MgV2Se4 (C2/m) was studied in HSE06 hybrid DFT (remark: doubtful: a missing or small moment may come from starting with too little spin, or none), where its calculated VBM–CBM gap equals 0.00 eV.
Within HSE06 hybrid DFT, hexagonal F1 La1 Se1 (P-6m2, #187) is found to have a calculated VBM–CBM gap of 2.16 eV. In experiments on F1 La1 Se1 (P4/nmm), the band gap is 2.2 eV.
Within r2SCAN+SOC, monoclinic Ir5 Rh1 Si4 (C2/m, #12) (biaxially strained by +3.6% in the (001) plane) is found to have a calculated VBM–CBM gap of 0.00 eV.
PbP (P-3m1) was studied in rVV10, where its calculated VBM–CBM gap equals 0.00 eV.
InGa7Se6S2 (P3m1) (at 0.5 GPa) was studied in MS2, where its calculated VBM–CBM gap equals 1.32 eV.
tetragonal ordered Ga0.5Al0.5N (P4/nmm, #129) (at 5 GPa) was studied in r2SCAN meta-GGA, where its calculated VBM–CBM gap equals 2.80 eV.
Within HSE06 hybrid DFT, rhombohedral Bi1 O3 Sc1 (R3c, #161) is found to have a calculated VBM–CBM gap of 4.42 eV.
Within M06-SX, tetragonal Lu1 Nb2 O8 Sc1 (I-4m2, #119) (cell parameters taken from LuScV2O8) is found to have a calculated VBM–CBM gap of 6.28 eV.
Within GLLB-SC, trigonal C2 K2 Pd1 (P-3m1, #164) is found to have a calculated VBM–CBM gap of 3.41 eV. In the lab, it shows an optical gap of 2.55 eV (at the absorption edge's inflection point, at an unstated temperature, by diffuse reflectance, on a powder).
Within MGGAC, BeTe (Fm-3m) is found to have a calculated VBM–CBM gap of 0.00 eV. Measurements on BeTe (F-43m) find a band gap of 2.8 eV (indirect).
monoclinic As1 Br2 Cd3 Cl1 (Pm, #6) was studied in sX-LDA, where its calculated VBM–CBM gap equals 1.25 eV.
hexagonal Cd1 Na2 P2 Zn1 (P-6m2, #187) was studied in HSE06 hybrid DFT, where its calculated VBM–CBM gap equals 1.05 eV.
monoclinic F2 Na1 O2 (C2/m, #12) was studied in HSE06 hybrid DFT, where its calculated VBM–CBM gap equals 0.00 eV.
Within HSE06 hybrid DFT, Cu2CdSiSe4 (Pmn21) (+1% uniaxial strain along [010]) is found to have a calculated VBM–CBM gap of 1.59 eV.
orthorhombic N4 Nb2 Ti1 Zr1 (Pmmm, #47) was studied in optB88-vdW, where its calculated VBM–CBM gap equals 0.00 eV.
Within r2SCAN meta-GGA, orthorhombic As3 Ga2 In1 (C222, #21) (cell parameters taken from InGa2P3) is found to have a calculated VBM–CBM gap of 1.19 eV.
Within HSE06 hybrid DFT, monoclinic Gd2 La2 N3 O1 (Pm, #6) is found to have a calculated VBM–CBM gap of 0.00 eV.
tetragonal Mg1 S1 (I-4m2, #119) (cell parameters taken from MnS) was studied in DFT-LDA, where its calculated VBM–CBM gap equals 3.88 eV.
Within evGW@r2SCAN, tetragonal Al1 P1 (P42/mnm, #136) (ε_[001] = +1.5%, uniaxial) is found to have a calculated VBM–CBM gap of 2.61 eV. In the lab, unstrained Al1 P1 (F-43m) shows a band gap of 2.45 eV (300 K, indirect absorption edge).
Within optB86b-vdW, hexagonal Co1 Ge1 Nb1 (P63mc, #186) is found to have a calculated VBM–CBM gap of 0.00 eV.
tetragonal Al1 Hf1 Y1 (P4/nmm, #129) was studied in OFR2, where its calculated VBM–CBM gap equals 0.00 eV.
In3GaP2Sb2 (Cm) (at 3 GPa) was studied in HSE06 hybrid DFT, where its calculated VBM–CBM gap equals 0.53 eV.
hexagonal Al3 In2 Rh1 Y3 (P-62m, #189) was studied in optPBE-vdW, where its calculated VBM–CBM gap equals 0.00 eV.
monoclinic Au2 Ge1 Mg1 S2 Se2 (C2, #5) was studied in HSE06 hybrid DFT, where its calculated VBM–CBM gap equals 1.98 eV.